DFT results

r2SCAN predicts that Ca₂Au₁₅Sb₂ (R3̄m, #166) has a calculated band-gap energy of 0.00 eV.

r2SCAN predicts that MnZn₆Al (P4/mmm, #123) has a calculated band-gap energy of 0.00 eV.

HSE06 predicts that K₂Pb₂Ge₂O₇ (P3̄, #147) has a calculated band-gap energy of 4.13 eV.

r2SCAN predicts that Cs3(BH4)(B12H12) (P23) has a calculated band-gap energy of 5.57 eV.

In the lab, BiNbO4 (P-1) shows a band gap of 3.36 eV (powder, diffuse reflectance). GW (G₀W₀@r2SCAN) gives BiNbO₄ (P1̄, #2) a calculated band-gap energy of 4.15 eV.

HSE06 predicts that K₃InSe₃ (C2/m, #12) has a calculated band-gap energy of 2.92 eV.

HSE06 gives C13H20ClGaN2O2 (P-1) a calculated band-gap energy of 3.92 eV.

HSE06 gives BaSrZnN₂ (I4mm, #107) a calculated band-gap energy of 1.54 eV.

HSE06 gives InOF (Fddd) a calculated band-gap energy of 3.11 eV.

HSE06 predicts that HgTeCl (C2/m) has a calculated band-gap energy of 1.26 eV.

HSE06 predicts that Mg6VH16 (Fm-3m) has a calculated band-gap energy of 0.00 eV.

HSE06 gives Cs₂Li₂GeCl₆ (C2/m, #12) a calculated band-gap energy of 4.38 eV.

HSE06 predicts that K₃TlFe₂Cl₉ (Cm, #8) has a calculated band-gap energy of 1.57 eV.

HSE06 predicts that KC6O3NH2Cl2 (P-1) has a calculated band-gap energy of 2.19 eV.

HSE06 gives SrCdGeCl₆ (P4₂nm, #102) a calculated band-gap energy of 4.11 eV.

r2SCAN predicts that LaPtAg (Pnma, #62) has a calculated band-gap energy of 0.00 eV.

HSE06 predicts that TlLuS₂ (P6₃/mmc, #194) has a calculated band-gap energy of 1.72 eV.

HSE06 predicts that LaSc₃S₆ (P2₁/m, #11) has a calculated band-gap energy of 1.45 eV.

r2SCAN predicts that Sc₃Zr₃Al₂ (Pmmm, #47) has a calculated band-gap energy of 0.00 eV.

HSE06 predicts that La₂MnCrO₆ (P1̄, #2) has a calculated band-gap energy of 2.57 eV.

HSE06 predicts that RbNiUTe₃ (P2₁/m, #11) has a calculated band-gap energy of 0.79 eV.

r2SCAN gives BaRhIn₃ (Pnma, #62) a calculated band-gap energy of 0.00 eV.

HSE06 gives Ag₃MnS₄ (I4̄2m, #121) a calculated band-gap energy of 0.00 eV.

r2SCAN+U predicts that Sr₄CuRh₂O₉ (C2, #5) has a calculated band-gap energy of 0.00 eV.

r2SCAN gives KYAs₂O₇ (C2, #5) a calculated band-gap energy of 4.62 eV.

r2SCAN+rVV10 gives In₃Te (Pmmn, #59) a calculated band-gap energy of 0.00 eV.

r2SCAN+rVV10 gives NaInGeSe₄ (I4̄, #82) a calculated band-gap energy of 2.20 eV.

In experiments on BiSb3Te6 (alloy, R-3m), the band gap is 0.17 eV (FTIR absorption edge). HSE06 gives BiSb₃Te₆ (Cm, #8) a calculated band-gap energy of 0.52 eV.

HSE06 predicts that Ba2YTaS6 (R-3m) has a calculated band-gap energy of 1.11 eV.

HSE06 gives SrSc₂S₄ (Cmcm, #63) a calculated band-gap energy of 1.84 eV.

HSE06 predicts that Ca₂AgP (P2₁/m, #11) has a calculated band-gap energy of 0.39 eV.

HSE06 predicts that Ba₃AgF₇ (Cmcm, #63) has a calculated band-gap energy of 4.76 eV.